We ran r²SCAN on Pb2Si6C7Ge in R3m and found that its energy of formation is 0.46 eV per atom. When Fe4Ir2GaSi in P-4m2 is calculated with vdW-DF-cx, the net moment is 1.21 μB per atom. When BiLa2Te in Cmme is calculated with HSEsol (remark: doubtful: it includes the strain energy of another functional's geometry), the energy relative to the I41/amd order is 2.383 meV/atom. We ran optB88-vdW on Au7Ir in Fm-3m and found that its calculated band gap is 0.00 eV. When GeN4Sc2Zn in I-42m (with the lattice vectors of ZnIn2GeN4) is calculated with MACE-MPA-0+D3(BJ) (machine-learned potential), the bulk modulus is 108 GPa. We ran GGA-PBEsol on Co2InY2 in Immm and found that its volume is 19.0 Å³ per atom. We ran GGA-PBEsol on NiPdSn8 in C222 and found that its energy of formation is -0.23 eV per atom. When AgBa2O6Sb in I4/m (+2.4% axial strain in the [001] direction) is calculated with GGA-PBEsol, the volume is 14.6 Å³ per atom. When CoIrPt2Sc4 in R-3m is calculated with MACE-MPA-0 (machine-learned potential), the volume is 16.9 Å³ per atom. When trinickel aluminide in Cmmm is calculated with BEEF-vdW, the density of states within about 0.2 eV of the Fermi level is 0.942 states/eV per atom, the shear modulus (Hill average) is 60.36 GPa, the Young's modulus (Hill average) is 162.0 GPa, the energy relative to the Pm-3m structure is 63.81 meV/atom, the Poisson's ratio (Hill average) is 0.342 and the longitudinal speed of sound in a polycrystal is 5.866 km/s. As measured, Ni3Al (L1_2, Pm-3m) has a shear modulus of 77.3 GPa. As measured, Ni3Al (Pm-3m) has a Poisson's ratio of 0.305 (polycrystal, 298 K). As measured, Ni3Al (cubic L12, Pm-3m) has a Young's modulus of 203.1 GPa (ceramic, 300 K). When Ca2Ta2O7 in Fd-3m is calculated with MVS, the calculated band gap is 3.03 eV. When Rb2CoF4 in I4/mmm (+2% uniaxial strain along [110]) is calculated with PET-OMat-S (machine-learned potential), the energy relative to the unstrained cell is 1.252 meV/atom and the uniaxial stress, positive in tension is 1.107 GPa.